{"compound": "WZ indium phosphide", "system": "[0001] axis strained by +4.5%, remaining dimensions unchanged", "method": "DFT (PBEsol)", "remark": "without LO-TO splitting", "highest optical phonon frequency at Γ [cm^-1]": 301, "measured": "InP (F-43m): highest zone-centre phonon 304 cm⁻¹ (at room temperature, by Raman scattering, on a single crystal)"}
{"compound": "C", "system": "sheet", "method": "PBE+D3(BJ)", "work function [eV]": 4.51}
{"compound": "InB5P6", "space_group": "Amm2", "method": "optB86b-vdW", "remark": "doubtful: it includes the strain energy of another functional's geometry", "heat of formation [eV per atom]": 0.26}
{"compound": "Pb2S3Zn", "space_group": "I4/mmm, tetragonal", "method": "MACE-MPA-0 (machine-learned potential)", "heat of formation [eV per atom]": -0.48}
{"compound": "beta-tin silicon", "space_group": "I41/amd, tetragonal", "system": "uniaxially strained by +3% along [110]", "method": "DFT (PBE)", "remark": "without LO-TO splitting", "highest optical phonon frequency at Γ [cm^-1]": 311, "measured": "unstrained Si (diamond cubic, Fd-3m): highest zone-centre phonon 520 cm⁻¹ (single crystal, micro-Raman)"}
{"compound": "ordered InTe0.5Se0.25S0.25", "space_group": "P3m1, trigonal", "method": "PBE+D3(BJ)", "mean nearest-neighbor separation [Å]": 2.714, "lattice parameter a [Å]": 4.134, "cell parameter along the c axis [Å]": 16.89, "average nearest-neighbor distance at the 4-coordinate In site [Å]": 2.740}
{"compound": "AuCuAl2O4", "space_group": "P-6m2", "method": "LAK", "conduction-band effective mass [m₀]": 0.73}
{"compound": "barium triselenide", "space_group": "P-421m, tetragonal", "system": "+1.5% (001) biaxial strain", "method": "DFT (PBEsol)", "remark": "without LO-TO splitting", "highest optical phonon frequency at Γ [cm^-1]": 239}
{"compound": "magnesium metasilicate ilmenite", "method": "SevenNet-l3i5+D3(BJ) (machine-learned potential)", "heat of formation [eV per atom]": -2.81, "measured": "formation enthalpy -1490 kJ/mol (ilmenite, 298 K)"}
{"compound": "ordered W0.25Mo0.75S1.25Se0.75", "space_group": "Pm, monoclinic", "system": "uniaxially strained by +1% along [010]", "method": "PBE+D3(BJ)", "remark": "without LO-TO splitting", "highest optical phonon frequency at Γ [cm^-1]": 437}
{"compound": "SnWO5", "space_group": "I4mm", "method": "DFT (PBEsol)", "remark": "doubtful", "harmonic mean of the directional hole effective masses [m₀]": 1.503}
{"compound": "Fe4CoNi", "space_group": "Pm", "method": "DFT (PBEsol)", "electronic density of states near the Fermi level (within about 0.2 eV) [states/eV per atom]": 0.929, "spin polarisation in the vicinity of the Fermi level [%]": -34.42, "maximum spin magnetic moment on a single atom [Bohr magnetons]": 2.522}
{"compound": "InAlNSb", "space_group": "P3m1", "system": "+1.5% shear strain between [11-20] and [1-100]", "method": "PBEsol+D3", "calculated VBM–CBM gap [eV]": 0.00}
{"compound": "HgN2Si", "space_group": "P3m1, trigonal", "method": "MACE-MPA-0 (machine-learned potential)", "remark": "without LO-TO splitting", "highest optical phonon frequency at Γ [cm^-1]": 999}
{"compound": "ordered In0.5Al0.25Ga0.25N", "space_group": "Pm, monoclinic", "method": "HSE06@PBE", "calculated minimum vertical band gap [eV]": 1.620}
{"compound": "Co2PdSi6", "space_group": "P-3m1, trigonal", "method": "MACE-MPA-0 (machine-learned potential)", "elastic tensor component C44 [GPa]": 55.36}
{"compound": "CuNa2O6Si2", "space_group": "P21/c, monoclinic", "method": "SevenNet-0 (machine-learned potential)", "lowest zone-center optical phonon frequency (negative if imaginary) [cm^-1]": 67.16}
{"compound": "PI3", "system": "sheet", "method": "DFT (PBE)", "mean nearest-neighbor separation [Å]": 2.805, "thickness d from the bottommost to the topmost atom [Å]": 3.250, "lattice parameter a [Å]": 7.097, "average nearest-neighbor distance at the 6-coordinate P site [Å]": 2.805}
{"compound": "InKSTe", "space_group": "Pmm2, orthorhombic", "method": "DFT (r2SCAN)", "ρ_calc [g cm⁻³]": 3.530, "mean nearest-neighbor separation [Å]": 2.730, "lattice parameter a [Å]": 4.146, "unit-cell parameter b [Å]": 4.498, "cell parameter along the c axis [Å]": 7.911, "average nearest-neighbor distance at the 4-coordinate In site [Å]": 2.661}
{"compound": "TiNbO4", "space_group": "Cmmm", "method": "DFT (PBEsol)", "volume [A^3/atom]": 11.0}
{"compound": "CoCuNiPt", "space_group": "P4mm, tetragonal", "method": "DFT (PBEsol)", "electronic density of states near the Fermi level (within about 0.2 eV) [states/eV per atom]": 1.013, "average v_F [10⁵ m/s]": 2.985, "spin polarisation in the vicinity of the Fermi level [%]": -56.18, "maximum spin magnetic moment on a single atom [Bohr magnetons]": 1.764}
{"compound": "nickel(II) sulfide", "space_group": "Fm-3m, cubic", "system": "uniaxially strained by +4.5% along [111]", "method": "DFT (PBE)", "lattice parameter a [Å]": 4.759, "ρ_calc [g cm⁻³]": 5.608, "mean nearest-neighbor separation [Å]": 2.379, "shortest Ni–neighbor distance in the first coordination shell [Å]": 2.379, "distance from nickel to the furthest atom in its first coordination sphere [Å]": 2.379, "average lateral strain [%]": -1.646, "measured": "unstrained NiS (phase not stated): density 5.5 g/cm³ (298 K, hexagonal)"}
{"compound": "AgCuSe3Sn", "space_group": "Cm, monoclinic", "system": "uniaxially strained by +1.5% along [100]", "method": "PBE+D3", "E(ε) − E(0) [meV per atom]": 1.063, "uniaxial stress (+ tensile, − compressive) [GPa]": 0.910}
{"compound": "BaPbZr2O6", "space_group": "P4/mmm", "method": "DFT-LDA", "remark": "doubtful", "conduction-band effective mass [m₀]": 0.91}
{"compound": "2H-copper gallium oxide", "system": "+2% (0001) biaxial strain", "method": "DFT (PBE)", "lowest zone-center optical phonon frequency (negative if imaginary) [cm^-1]": 45.01, "orientationally averaged electronic relative permittivity ε_r,∞": 5.738, "static refractive index n(0) averaged over directions": 2.395}
{"compound": "F4RbTl", "space_group": "P4/mbm, tetragonal", "method": "PET-MAD-S 1.6 (machine-learned potential)", "volume [A^3/atom]": 19.0}
{"compound": "rutile-type ruthenium dioxide", "method": "MACE-MPA-0 (machine-learned potential)", "lowest zone-center optical phonon frequency (negative if imaginary) [cm^-1]": 136.2}
{"compound": "Mo2W5", "space_group": "Fmmm, orthorhombic", "system": "[010] axis strained by +3.6%, remaining dimensions unchanged", "method": "DFT (r2SCAN)", "mean nearest-neighbor separation [Å]": 2.737, "shortest W–neighbor distance in the first coordination shell [Å]": 2.734, "distance from tungsten to the furthest atom in its first coordination sphere [Å]": 2.807}
{"compound": "NbO8Ti2V", "space_group": "Pmmm, orthorhombic", "method": "DFT (PBE)", "electronic density of states near the Fermi level (within about 0.4 eV) [states/eV per atom]": 0.405, "spin polarisation in the vicinity of the Fermi level [%]": 64.10, "maximum spin magnetic moment on a single atom [Bohr magnetons]": 1.277}
{"compound": "ordered PbZr0.5Ti0.5O3", "space_group": "Imm2, orthorhombic", "method": "DFT-LDA", "calculated VBM–CBM gap [eV]": 2.15}
{"compound": "HfN3NbZr", "space_group": "Imm2, orthorhombic", "system": "+1.6% (001) biaxial strain", "method": "DFT (r2SCAN)", "electronic density of states near the Fermi level (within about 0.2 eV) [states/eV per atom]": 0.333}
{"compound": "F12GaRb4V", "space_group": "P-3m1, trigonal", "method": "PET-MAD-S 1.6 (machine-learned potential)", "remark": "without LO-TO splitting", "highest optical phonon frequency at Γ [cm^-1]": 696}